DFT results

BeCsAs (P6̄m2, No. 187) was studied in WC, where its computed smallest valence-to-conduction band gap at the same k-point equals 0.943 eV. Within r²SCAN, LiPF₆ (lithium hexafluorophosphate) (Fm3̄m, No. 225) is found to have a computed smallest valence-to-conduction band gap at the same k-point of 8.530 eV. Measurements on MgGeN2 (Pna21) find a band gap of 4.28 eV (film, optical transmittance). MgGeN₂ (magnesium germanium nitride) (R3m, No. 160) (under biaxial strain of +2% in the (101̄0) plane) was studied in mBJ, where its computed smallest valence-to-conduction band gap at the same k-point equals 1.095 eV. In experiments on KIO3 (P1), the optical gap is 4.02 eV (single crystal, 298 K, optical absorption edge). KIO₃ (potassium iodate) (P6₃, No. 173) was studied in optB88-vdW, where its computed smallest valence-to-conduction band gap at the same k-point equals 3.610 eV. ordered In₀.₁₂₅Ga₀.₃₇₅Al₀.₅N (P3m1, No. 156) was studied in DD-PBE0, where its computed smallest valence-to-conduction band gap at the same k-point equals 2.873 eV. Within HISS, Hg2PbSSe2 (P3m1) is found to have a computed smallest valence-to-conduction band gap at the same k-point of 0.932 eV and a directional harmonic mean hole mass ⟨1/mh*⟩⁻¹ of 0.264 mₑ. Si₄S₇O (P1, No. 1) was studied in HISS, where its computed smallest valence-to-conduction band gap at the same k-point equals 4.647 eV. Within HSEsol, ordered In₀.₅Al₀.₅Sb (R3m, No. 160) (+0.8% [112̄0] uniaxial strain) is found to have a computed smallest valence-to-conduction band gap at the same k-point of 0.904 eV.